How well do first-principles methods describe tychite (Na6Mg2(CO3)4(SO4))?

Density
- calculated, r2SCAN: 2.62 g/cm³
- expt.: 2.59 g/cm³ (tychite, calculated from X-ray cell)
- expt.: 2.6 g/cm³ (tychite)
- expt.: 2.588 g/cm³ (tychite, artificial crystals, suspension)

Volume
- calculated, r2SCAN: 11.44 Å³/atom
- expt.: 11.59 Å³/atom (298 K, diffraction)